PBEsol run on InGa3N4 in Amm2, -1% biaxial strain in the (001) plane finished: theoretical smallest direct gap = 0.783 eV; vs expt.: In0.25Ga0.75N (alloy, wurtzite, P63mc): band gap = 2.71 eV (film, spectroscopic ellipsometry)
PBEsol run on In₅PSb₄ in Imm2 finished: bulk modulus = 46 GPa
PET-OMat-S (machine-learned potential) run on Mg₅SSe₄ in Immm finished: volume = 20.3 Å³ per atom
PBEsol run on NbTiSi in I4/mmm finished: elastic constant C33 = 349.7 GPa, elastic constant C44 = 99.54 GPa, Poisson's ratio (Hill average) = 0.284, longitudinal speed of sound in a polycrystal = 6.961 km/s, transverse speed of sound in a polycrystal = 3.824 km/s, elastic Debye temperature = 509.9 K
HSE06 run on Hf₅Mg in P4/mmm finished: density of states within about 0.2 eV of the Fermi level = 0.800 states/eV per atom
MS-B86bl run on CoFe4 in C2/m finished: magnetic moment = 1.17 μB per atom
vdW-DF3-opt2 run on Pt₃Se₄TeS in Cm finished: formation energy = -0.39 eV per atom
r2SCAN run on Ti3N in P6322 finished: lowest optical phonon at the zone centre (negative if imaginary) = 138.0 cm⁻¹
PBEsol run on HgZnSSe in P3m1, +3% biaxial strain in the (0001) plane finished: lowest optical phonon at the zone centre (negative if imaginary) = 34.39 cm⁻¹, lattice thermal conductivity along the c axis at 300 K = 1.175 W/(m K)
rVV10 run on SiSe₂ in P6₃mc (remark: doubtful: the gap is so narrow that the bands may be crossed or inverted) finished: theoretical smallest direct gap = 0.651 eV
r2SCAN run on HfTiNbGe in P4mm, using the HfTiNbSn cell parameters (remark: without LO-TO splitting) finished: highest zone-center phonon = 221 cm⁻¹
PBEsol run on MoP in P-6m2, +3% shear strain between [0001] and [11-20] (remark: without LO-TO splitting) finished: highest zone-center phonon = 438 cm⁻¹; vs expt.: unstrained MoP (P-6m2): highest zone-centre phonon = 409 cm⁻¹ (single crystal, Raman at room temperature)
HSE03 run on Ba₂AgAs in Fm-3m, using the Sr₂AgAs cell parameters finished: theoretical band gap = 0.34 eV
LDA run on Pb₂GeSn in R-3m finished: formation energy = 0.17 eV per atom
PET-OMAD-S (machine-learned potential) run on Ba₂TlSbO₆ in I4/m, at a pressure of 8 GPa finished: lowest optical phonon at the zone centre (negative if imaginary) = 56.51 cm⁻¹
r2SCAN run on Al₄PAsSb₂ in P-4m2 finished: lowest optical phonon at the zone centre (negative if imaginary) = 65.55 cm⁻¹